{"formula": "Mg2Ru2Sn(100) slab", "sg": "P4/mbm, no. 127", "case": "6.6 Å film", "xc": "PBEsol", "calculated band gap Eg [eV]": 0.00}
{"formula": "MoNi4", "sg": "I4/m, no. 87", "experimental value": "band gap = 0 eV (metallic, no gap)", "xc": "HSE06", "calculated band gap Eg [eV]": 0.00}
{"formula": "WMoSSe3", "sg": "P2/m, no. 10", "case": "free-standing 2D crystal, 1 layer", "xc": "HSE06+D3", "calculated band gap Eg [eV]": 2.08}
{"formula": "YIr4Ga6", "sg": "I-42m", "case": "(001) surface, 9.2 Å film", "xc": "PBEsol", "calculated band gap Eg [eV]": 0.00}
{"formula": "ordered Ta0.375Nb0.625(110) slab", "sg": "P4/mmm, no. 123", "case": "4.6 Å film", "xc": "r2SCAN", "calculated band gap Eg [eV]": 0.00}
{"formula": "FeCo5Zn2", "sg": "I4/mmm", "case": "(100) surface, 7.9 Å film", "xc": "PBEsol", "calculated band gap Eg [eV]": 0.00}
{"formula": "ZrTa2", "sg": "P63/mmc", "case": "(10-10) surface, 4.8 Å film", "xc": "HISS", "calculated band gap Eg [eV]": 0.00}
{"formula": "ordered Mo0.5W0.5Pd2", "sg": "Pmmn, no. 59", "xc": "LDA", "calculated band gap Eg [eV]": 0.00}
{"formula": "Hf2VSnSe8", "sg": "P2/m, no. 10", "case": "free-standing 2D crystal, 2 layers", "xc": "rVV10", "remark": "not the ground state; doubtful: the cells may differ in a second way, such as a distortion that only some of them made, so their differences needn't come from the stated change", "calculated band gap Eg [eV]": 0.00}
{"formula": "NbWGe4", "sg": "C2/m", "case": "(110) surface, 12.4 Å film", "xc": "WC", "calculated band gap Eg [eV]": 0.00}
{"formula": "ScIn3GaN5(11-20) slab", "sg": "R3m, no. 160", "case": "6.9 Å film", "xc": "r2SCAN", "calculated band gap Eg [eV]": 1.12}
{"formula": "Ag2CuPS4(100) slab", "sg": "I-4, no. 82", "case": "13.8 Å film", "xc": "HSE03", "calculated band gap Eg [eV]": 2.40}
{"formula": "NaZrS2", "sg": "R-3m, no. 166", "xc": "r2SCAN+SOC", "calculated band gap Eg [eV]": 0.00}
{"formula": "ScNi2Al2", "sg": "P4/nmm, no. 129", "xc": "HSE06", "calculated band gap Eg [eV]": 0.00}
{"formula": "AgInSeTe", "sg": "Cc", "case": "(010) surface, 4.4 Å film", "xc": "sX-LDA", "calculated band gap Eg [eV]": 2.22}
{"formula": "ordered Hg0.4Zn0.6Se", "sg": "Imm2, no. 44", "xc": "HSE06", "calculated band gap Eg [eV]": 1.10}
{"formula": "SrZnSn2(010) slab", "sg": "P2_1/m, no. 11", "case": "6.8 Å film", "xc": "WC", "calculated band gap Eg [eV]": 0.00}
{"formula": "Rh8Ni(110) slab", "sg": "I4/mmm, no. 139", "case": "5.6 Å film", "xc": "HSE03", "calculated band gap Eg [eV]": 0.00}
{"formula": "TiAu4(101) slab", "sg": "I4/m, no. 87", "case": "6.7 Å film", "xc": "r2SCAN", "calculated band gap Eg [eV]": 0.00}
{"formula": "CoCuSn4(101) slab", "sg": "P4/mmm, no. 123", "case": "10.8 Å film", "xc": "HSE12s", "calculated band gap Eg [eV]": 0.00}
{"formula": "Ba2Mn2Al5In", "sg": "I4/mmm, no. 139", "xc": "PBEsol", "calculated band gap Eg [eV]": 0.00}
{"formula": "RbKCaH4(100) slab", "sg": "I4mm, no. 107", "case": "11.0 Å film", "xc": "HSE06", "calculated band gap Eg [eV]": 3.95}
{"formula": "CaCoNiGe2(100) slab", "sg": "I-4m2, no. 119", "case": "4.0 Å film", "xc": "HSE06", "calculated band gap Eg [eV]": 0.00}
{"formula": "Y3NiIn3Sn2", "sg": "P-62m, no. 189", "xc": "mBEEF", "calculated band gap Eg [eV]": 0.00}